Simulation summary

When cubic perovskite RbMgF3 [Pm-3m] is calculated with GGA-PBE, the static dielectric constant is 6.5.
When Cs2ZrF4Cl2 [P4/mmm] is calculated with GGA-PBE, the lowest optical phonon at the zone centre (negative if imaginary) is -35.53 cm⁻¹.
When RuFe3Sn4 [R3] is calculated with DFT-LDA, the density is 9.939 g/cm³, the mean distance to the nearest neighbour is 2.579 Å, the lattice constant a is 7.055 Å, the lattice constant c is 8.644 Å and the mean distance from the Sn site to its 13 nearest neighbours is 2.868 Å.
We ran AM05 on ordered Cd0.8Zn0.2Te [R3m] and found that its electron effective mass is 0.07 electron masses.
We ran SevenNet-0 (machine-learned potential) on scandium aluminate (ScAlO3) [R-3] and found that its formation energy is -3.27 eV per atom.
We ran r²SCAN on ordered Co2Hf0.5Zr0.5Si2 [P4/mmm] (+1.2% axial strain in the [110] direction) and found that its density of states within about 0.2 eV of the Fermi level is 0.474 states/eV per atom, its energy relative to the unstrained cell is 1.870 meV/atom and its uniaxial stress, positive in tension is 3.764 GPa.
We ran PET-MAD-S 1.6 (machine-learned potential) on M'-YTaO4 [P2/c] and found that its volume is 12.3 Å³ per atom. Experiment gives it a volume of 12.22 Å³/atom (diffraction).
We ran MACE-MPA-0 (machine-learned potential) on Pb2CoSe2Te [P3m1] and found that its shear modulus (Hill average) is 15.48 GPa, its Young's modulus (Hill average) is 41.84 GPa, its elastic constant C11 is 76.14 GPa, its elastic constant C12 is 26.72 GPa, its elastic constant C13 is 41.61 GPa and its elastic constant C33 is 51.95 GPa.
We ran WC on HfSi3O8 [C2] (remark: doubtful: it includes the strain energy of another functional's geometry) and found that its formation energy is -2.86 eV per atom.
When SrHfRu2Ge2 [Pmn2_1] (+1% axial strain in the [010] direction) is calculated with GGA-PBE, the lattice constant a is 4.421 Å, the lattice constant b is 7.479 Å, the lattice constant c is 7.116 Å, the density is 8.659 g/cm³, the mean distance to the nearest neighbour is 2.616 Å and the shortest distance from Ru to its first shell of neighbours is 2.495 Å.
We ran rev-vdW-DF2 on cadmium sulfide (CdS) [P6_3mc] and found that its calculated band gap is 0.88 eV. When CdS (cubic, F-43m) is measured, the band gap is 2.41 eV.
We ran DFT-LDA on ordered Cd0.5Hg0.5Se [P-4m2] (under 4 GPa pressure) and found that its lattice constant a is 4.197 Å, its lattice constant c is 5.903 Å, its density is 7.521 g/cm³, its mean distance to the nearest neighbour is 2.560 Å, its shortest distance from Cd to its first shell of neighbours is 2.554 Å and its longest distance from Cd to its first shell of neighbours is 2.554 Å.
When PdCuAuIn [F-43m] (under 5 GPa pressure) is calculated with r²SCAN, the density of states within about 0.2 eV of the Fermi level is 0.295 states/eV per atom and the mean Fermi velocity is 12.20 10⁵ m/s.
We ran rSCAN on SnGeSi2O8 [Pmmm] (+2.4% uniaxial strain along [010]) and found that its calculated band gap is 3.05 eV.
When LaMnCu2 [P4/mmm] is calculated with LDA (VWN) (remark: not the ground state), the density of states within about 0.2 eV of the Fermi level is 0.742 states/eV per atom, the mean Fermi velocity is 4.019 10⁵ m/s, the spin polarisation near the Fermi level is -21.79 % and the largest spin moment on one atom is 3.473 μB.
We ran r²SCAN on ordered Cd0.2Zn0.8Te [R3m] and found that its calculated band gap is 1.53 eV.